Calculated properties

crystal & symmetry & case & method & remark & calculated direct band gap [eV] & expt. \\
\hline
wurtzite AlN & P63mc & - & BLYP & - & 4.213 & band gap = 6.28 eV (hexagonal, 0 K) \\
HfSe2 & P21/c & - & AM05 & - & 0.902 & HfSe2 (1T, P-3m1): smallest direct gap = 2.02 eV (reflectivity) \\
WSe2 & - & sheet, on the lattice of WS2 & HSE06 & - & 2.804 & - \\
GaAl2N3 & C222 & - & PBE0@PBE & - & 5.252 & GaAl2N3 (alloy, P63mc): band gap = 4.87 eV (film, optical transmittance and reflectance) \\
Ga₂SeS & P6̄m2 & -1.5% (0001) biaxial strain & HSE06@PBE & - & 2.232 & - \\
MgZn2O3 & Imm2 & +2.4% uniaxial strain along [001] & LDA & - & 1.411 & MgZn2O3 (alloy, P63mc): band gap = 3.99 eV (film, optical transmission) \\
Zn₂SeTe & P4̄m2 & +1% (100) biaxial strain & LDA & - & 0.661 & unstrained ZnSe0.5Te0.5 (alloy, F-43m): band gap = 2.12 eV \\
SnGeS₄ & P3̄m1 & - & rev-vdW-DF2 & - & 1.007 & - \\
Li2CdSnS4 & Pmn21 & -1.5% biaxial strain in the (010) plane & revPBE & - & 2.203 & unstrained Li2CdSnS4 (orthorhombic, Pmn21): band gap = 3.26 eV \\
CsSrI3 & Cm & - & WC & - & 3.965 & - \\
HgZnTe₂ & P3m1 & uniaxial strain ε = +1% along [0001] & PBE0 & - & 1.423 & - \\
WMo₃S₄Se₄ & P3m1 & uniaxial strain ε = +3% along [112̄0] & GFN1-xTB (tight binding) & doubtful: it relaxed to a cell whose proportions differ from the given one's by over 8% & 0.484 & - \\
Mg₃Cd₂O₅ & I4/mmm & +1.2% (100) biaxial strain & PBE & - & 2.023 & - \\
NiO2 & R-3m & - & LDA & - & 1.073 & - \\
K₃LaI₆ & Fm3̄m & fixed K₃LaBr₆ cell & vdW-DF-cx & - & 3.167 & - \\
InGaAl₂Se₆ & R3 & - & HSE06@PBE & doubtful: the step to a band edge, which was taken from another method's bands, may not hold here & 1.117 & - \\